Simulation summary

crystal	symmetry	case	theory	volume [Å³/atom]	experimental value
3C-SiC	-	pressurized to 5 GPa	SCAN	10.1	SiC (F-43m) at ambient pressure: volume 10.35 Å³/atom (diffraction)
Na2HgO2	I4/mmm	-	r2SCAN meta-GGA	15.3	volume 15.49 Å³/atom (diffraction)